Compound	Symmetry	System	Theory	Remark	Result	measured
FeNi2Te4	C2/m, monoclinic	-	DFT-PBEsol	doubtful: the average over energy may be far from the value at the Fermi level itself, and can even change the other way	N(E) within ~0.2 eV of E_F 0.816 states/eV per atom	-
TaNbWSi6	P2, monoclinic	-	DFT-PBEsol	-	atomic volume 14.0 Å³/atom	-
ordered SnSe0.5S1.5	R-3m, rhombohedral	ε_biax = -1.2% in the (0001) plane	DFT-PBEsol	-	atomic volume 23.5 Å³/atom	-
MgCaAuAg	F-43m, cubic	-	DFT (LDA)	-	N(E) within ~0.2 eV of E_F 0.462 states/eV per atom; mean Fermi speed 8.084 10⁵ m/s	-
SnSe	P2_1/m, monoclinic	-	CAM-B3LYP	-	calculated E_gap 2.99 eV	SnSe (phase not stated): band gap = 0.9 eV (indirect, bulk)
HfGe2	Cmcm, orthorhombic	ε_biax = +0.75% in the (001) plane	PET-MAD-S 1.6 (machine-learned potential)	-	elastic strain energy 1.079 meV per atom; half-trace of the in-plane stress tensor (compression negative) 1.309 GPa	-
GaAlSe3	Cc	-	DFT-HSE06	-	ΔE_f -0.84 eV per atom	-
Cd3Sc3Bi3SeS2	Cm, monoclinic	-	DFT-HSE06	-	mean bond length between the Bi site and its 4 nearest neighbours 2.843 Å	-
SnHg2ZnTe4	P-4m2, tetragonal	-	PET-OMat-S (machine-learned potential)	-	ΔE_f -0.19 eV per atom	-
chalcopyrite CuGaS2	-	+1.5% biaxial (001) strain at constant perpendicular cell length	GW (G₀W₀@HSE06)	-	calculated direct band gap 1.993 eV	unstrained CuGaS2 (I-42d): band gap = 2.4 eV
Ti5Pd	P4/mmm, tetragonal	-	rSCAN	doubtful: it includes the strain energy of another functional's geometry	ΔE_f -0.18 eV per atom	-
strontiofluorite (SrF2)	-	shear strain of +4.5% between the [001] and [110] directions	DFT-r2SCAN	-	elastic strain energy 3.381 meV per atom; shearing stress (τ) 1.492 GPa	-
Ru2PtAg	Pmmm, orthorhombic	-	DFT-r2SCAN	-	N(E) within ~0.2 eV of E_F 1.131 states/eV per atom; mean Fermi speed 3.412 10⁵ m/s	-
delafossite PdCoO2	R-3m, rhombohedral	+2.4% biaxial (0001) strain at constant perpendicular cell length	DFT-PBEsol	without LO-TO splitting	highest optical phonon frequency at Γ 653 1/cm	unstrained PdCoO2 (delafossite, R-3m): highest zone-centre phonon = 730 cm⁻¹ (single crystal)
ZrRhAs	F-43m	-	PET-OMAD-S+D3(BJ) (machine-learned potential)	-	polycrystalline shear modulus in the Voigt-Reuss-Hill approximation 64.57 GPa; E_VRH 173.1 GPa; elastic stiffness c11 246.4 GPa; elastic stiffness c12 148.6 GPa; elastic stiffness c44 77.79 GPa; Poisson's ratio (Voigt–Reuss–Hill average) 0.341	-
CrIr2	C2/m, monoclinic	-	DFT-PBEsol	-	polycrystalline P-wave velocity 5.719 km/s; aggregate shear-wave velocity V_S 3.301 km/s; Debye characteristic temperature from elastic data 461.5 K	-